First-principles data

Mo6CoCu (Pm-3, No. 200) by MACE-MPA-0 (machine-learned potential) -> Voigt–Reuss–Hill shear modulus 90.84 GPa, Hill Young's modulus EH 244.3 GPa, elastic stiffness c11 438.9 GPa, elastic stiffness c12 174.4 GPa, elastic stiffness c44 70.37 GPa, ν_VRH 0.345
MgCdZn2Se4 (P3m1, No. 156) by SevenNet-l3i5 (machine-learned potential) -> Voigt–Reuss–Hill shear modulus 16.80 GPa, Hill Young's modulus EH 45.12 GPa, elastic stiffness c11 69.49 GPa, elastic stiffness c12 38.04 GPa, elastic stiffness c13 32.47 GPa, elastic stiffness c33 87.70 GPa
LuInN2 (P3m1, No. 156) by DFT-LDA -> Voigt–Reuss–Hill shear modulus 40.84 GPa, Hill Young's modulus EH 111.1 GPa, elastic stiffness c11 223.9 GPa, elastic stiffness c12 129.5 GPa, elastic stiffness c13 115.5 GPa
Sn2GeSi (R3m) by GFN1-xTB (tight binding) -> Voigt–Reuss–Hill shear modulus 25.16 GPa, Hill Young's modulus EH 67.25 GPa, elastic stiffness c11 105.3 GPa, elastic stiffness c12 53.63 GPa, elastic stiffness c13 46.32 GPa, elastic stiffness c33 114.8 GPa
InN by GGA-PBEsol (remark: doubtful) -> Voigt–Reuss–Hill shear modulus 53.30 GPa, Hill Young's modulus EH 141.3 GPa, elastic stiffness c11 213.4 GPa, elastic stiffness c12 106.9 GPa, elastic stiffness c13 88.41 GPa, elastic stiffness c33 221.5 GPa [measured: C12 104 GPa (wurtzite, 300 K); InN (P63mc): C11 225 GPa (film, grazing-incidence inelastic x-ray scattering), C13 108 GPa (film, grazing-incidence inelastic x-ray scattering), C33 265 GPa (film, grazing-incidence inelastic x-ray scattering)]
RuNiSi4 (R-3m, No. 166) by PET-OMat-S (machine-learned potential) -> Voigt–Reuss–Hill shear modulus 31.89 GPa, Hill Young's modulus EH 89.36 GPa, elastic stiffness c11 185.2 GPa, elastic stiffness c12 132.3 GPa, elastic stiffness c13 124.0 GPa, elastic stiffness c33 226.2 GPa
BN (P-6m2, No. 187) by DFT-LDA -> Voigt–Reuss–Hill shear modulus 103.8 GPa, Hill Young's modulus EH 254.3 GPa [measured: BN (cubic, F-43m): shear modulus 409 GPa (isotropic average); BN (α, P63/mmc): Young's modulus 84.83 GPa (ceramic, 298 K, hot-pressed, parallel to pressing direction)]
WNb3 (Pmma) by PET-OMAD-S (machine-learned potential) -> Voigt–Reuss–Hill shear modulus 40.77 GPa, Hill Young's modulus EH 113.5 GPa
Hg2Zn5STe6 (R3m, No. 160) by SevenNet-0+D3(BJ) (machine-learned potential) -> Voigt–Reuss–Hill shear modulus 10.97 GPa, Hill Young's modulus EH 30.53 GPa, elastic stiffness c11 63.13 GPa, elastic stiffness c12 38.28 GPa, elastic stiffness c13 36.15 GPa, elastic stiffness c33 78.54 GPa
SnSi9 (R3m, No. 160) by GGA-PBE -> Voigt–Reuss–Hill shear modulus 49.71 GPa, Hill Young's modulus EH 123.3 GPa, elastic stiffness c11 147.1 GPa, elastic stiffness c12 49.43 GPa, elastic stiffness c13 37.45 GPa, elastic stiffness c33 169.8 GPa
CdZn3S4 (P3m1, No. 156) by Stillinger-Weber (force field) -> Voigt–Reuss–Hill shear modulus 31.47 GPa, Hill Young's modulus EH 83.59 GPa, elastic stiffness c11 128.5 GPa, elastic stiffness c12 57.08 GPa, elastic stiffness c13 57.12 GPa, elastic stiffness c33 129.1 GPa
NiAl (R-3m, No. 166), atoms initially in the CuPt-type arrangement by MEAM (force field) -> Voigt–Reuss–Hill shear modulus 62.23 GPa, Hill Young's modulus EH 162.1 GPa, elastic stiffness c11 190.6 GPa, elastic stiffness c12 75.18 GPa, elastic stiffness c13 130.1 GPa, elastic stiffness c33 217.8 GPa [measured: NiAl (B2, Pm-3m): shear modulus 71.5 GPa (298 K), Young's modulus 188 GPa (polycrystal, 298 K, stoichiometric)]
Zn2HfSiO6 (R3, No. 146) by MACE-MPA-0 (machine-learned potential) -> Voigt–Reuss–Hill shear modulus 28.57 GPa, Hill Young's modulus EH 79.76 GPa, elastic stiffness c11 279.3 GPa, elastic stiffness c12 121.9 GPa, elastic stiffness c13 51.87 GPa, elastic stiffness c33 186.8 GPa
SrPbHf2O6 (P4/mmm) by MACE-MPA-0 (machine-learned potential) -> Voigt–Reuss–Hill shear modulus 90.25 GPa, Hill Young's modulus EH 229.7 GPa, elastic stiffness c11 324.8 GPa, elastic stiffness c12 92.87 GPa, elastic stiffness c13 89.63 GPa, elastic stiffness c33 320.0 GPa
GeZr2O6 (C222) by rigid-ion Morse (force field) -> Voigt–Reuss–Hill shear modulus 7.71 GPa, Hill Young's modulus EH 22.47 GPa
cubic perovskite BaPbO3 by GGA-PBEsol -> Voigt–Reuss–Hill shear modulus 66.14 GPa, Hill Young's modulus EH 166.1 GPa, elastic stiffness c11 227.2 GPa, elastic stiffness c12 56.14 GPa, elastic stiffness c44 55.63 GPa
BaMgF2Cl2 (Cm, No. 8) by PET-MAD-S 1.6 (machine-learned potential) -> Voigt–Reuss–Hill shear modulus 14.10 GPa, Hill Young's modulus EH 38.05 GPa, ν_VRH 0.349, longitudinal sound velocity vl (polycrystalline) 4.150 km s⁻¹, isotropic aggregate VS 1.998 km s⁻¹, Debye temperature from elastic constants 241.7 K
Cd2ZnS3 (P3m1) by Stillinger-Weber (force field) -> Voigt–Reuss–Hill shear modulus 40.11 GPa, Hill Young's modulus EH 101.8 GPa, elastic stiffness c11 133.5 GPa, elastic stiffness c12 45.36 GPa, elastic stiffness c13 42.74 GPa, elastic stiffness c33 133.5 GPa
CsKSe (F-43m, No. 216) by PET-OMAD-S+D3(BJ) (machine-learned potential) -> Voigt–Reuss–Hill shear modulus 3.01 GPa, Hill Young's modulus EH 8.55 GPa, elastic stiffness c11 25.02 GPa, elastic stiffness c12 14.01 GPa, elastic stiffness c44 1.96 GPa
ZrNbW2N4 (Pmm2, No. 25) by PET-OMat-S (machine-learned potential) -> Voigt–Reuss–Hill shear modulus 168.7 GPa, Hill Young's modulus EH 432.5 GPa, ν_VRH 0.282, longitudinal sound velocity vl (polycrystalline) 6.890 km s⁻¹, isotropic aggregate VS 3.797 km s⁻¹, Debye temperature from elastic constants 570.3 K
SnHgSeTe (Pmm2, No. 25) by PET-MAD-S 1.6 (machine-learned potential) -> Voigt–Reuss–Hill shear modulus 11.61 GPa, Hill Young's modulus EH 30.26 GPa, ν_VRH 0.303, longitudinal sound velocity vl (polycrystalline) 2.373 km s⁻¹, isotropic aggregate VS 1.261 km s⁻¹, Debye temperature from elastic constants 135.2 K
4H-Ge, initially P63/mmc by GGA-PBEsol -> Voigt–Reuss–Hill shear modulus 44.12 GPa, Hill Young's modulus EH 108.0 GPa, elastic stiffness c11 129.4 GPa, elastic stiffness c12 35.65 GPa, elastic stiffness c13 29.62 GPa, elastic stiffness c44 37.71 GPa [measured: Ge (Fd-3m): shear modulus 54.5 GPa (isotropic aggregate from single-crystal elastic data), Young's modulus 129 GPa]
Hg6Se5Te (P3m1) by Stillinger-Weber (force field) -> Voigt–Reuss–Hill shear modulus 17.30 GPa, Hill Young's modulus EH 46.43 GPa, elastic stiffness c11 71.99 GPa, elastic stiffness c12 38.21 GPa, elastic stiffness c13 35.45 GPa, elastic stiffness c33 78.61 GPa
Li6SnWS8 (P-42m, No. 111) by GGA-PBE -> Voigt–Reuss–Hill shear modulus 4.37 GPa, Hill Young's modulus EH 11.31 GPa, elastic stiffness c11 25.97 GPa, elastic stiffness c12 2.48 GPa, elastic stiffness c13 1.56 GPa, elastic stiffness c33 20.31 GPa